crystal, symmetry, case, measured, functional, remark, result
In5As3SO2, Pmm2, -0.8% uniaxial strain along [100], -, GGA-PBEsol, -, volume 26.0 Å³/atom
TiCrRu5Ir, Amm2, -, -, PET-OMat-S (machine-learned potential), -, volume 13.9 Å³/atom
Ba2Cu2MnO2Se2, I4/mmm, -, -, GGA-PBEsol, -, density of states within about 0.2 eV of the Fermi level 0.309 states/eV per atom; spin polarisation near the Fermi level -78.53 %; largest spin moment on one atom 3.556 μB
CaPdF5, C2/c, -, -, WC, doubtful: it includes the strain energy of another functional's geometry, formation energy -2.37 eV/atom
galena (lead sulphide), -, uniaxial [110] strain of -0.5%, unstrained PbS (Fm-3m): highest zone-centre phonon 65 cm⁻¹ (at 300 K), LDA, without LO-TO splitting, highest zone-center phonon 84 cm-1
TiSnTe4, P3m1, (0001) plane strained biaxially by -1.5%, -, rVV10, -, lowest optical phonon at the zone centre (negative if imaginary) 14.85 cm⁻¹
BaPdPbSi2, I4mm, -, -, GGA-PBEsol, -, volume 22.6 Å³/atom
LaAuSO2, P21, "(001) in-plane biaxial strain of -3.6%, no out-of-plane cell relaxation", -, r²SCAN, -, lowest optical phonon at the zone centre (negative if imaginary) 36.98 cm⁻¹
Zr4Rh4BiSb3, P-43m, -, -, B1WC, doubtful: it includes the strain energy of another functional's geometry, energy of mixing from ZrRhSb and ZrRhBi in the F-43m structure 1.659 meV/atom
V3CN2, Amm2, -, -, GGA-PBEsol, -, formation energy -0.82 eV/atom
MgIr2Ga, P4/mmm, (100) plane strained biaxially by +0.75%, -, GGA-PBEsol, without LO-TO splitting, highest zone-center phonon 358 cm-1
Ca2ZrTiO6, C2/m, -, -, r2SCAN+D3(BJ)-ATM, doubtful, hole mass (harmonic mean over directions) 2.131 m_e
MgZn3Se2Te2, P3m1, -, -, HSE, without LO-TO splitting, highest zone-center phonon 303 cm-1
Hf2MoN, Immm, -, -, PET-OMat-S (machine-learned potential), -, volume 16.1 Å³/atom
rocksaline MgMoN2, -, "(11-20) in-plane biaxial strain of +2.4%, no out-of-plane cell relaxation", -, WC, -, calculated band gap 0.74 eV
GaBNP, Pmc21, -, -, PET-OMat-S (machine-learned potential), -, formation energy -0.34 eV/atom
BaSr2NiO4, C2/c, under 5 GPa, -, HSE, -, lowest optical phonon at the zone centre (negative if imaginary) -466.9 cm⁻¹
RbAlC2O6, R-3, constrained to the KAlC2O6 lattice, -, HSE, -, calculated smallest direct gap 6.729 eV
Nb4Se3S, P-6m2, -, -, r²SCAN, without LO-TO splitting, highest zone-center phonon 370 cm-1
Cs2GeCl5Br, I4mm, -, -, r²SCAN, -, volume 31.6 Å³/atom
HgPbO3, R3c, -, -, LDA, -, formation energy -1.08 eV/atom
Ba4Zr3PbO12, Im-3m, uniaxial [111] strain of -1.6%, -, r2SCANh, -, volume 14.8 Å³/atom
CaAl2Se4, I-42m, -, -, r²SCAN, -, formation energy -1.29 eV/atom
K3H2F, P-3m1, -, -, GGA-PBEsol, -, volume 20.4 Å³/atom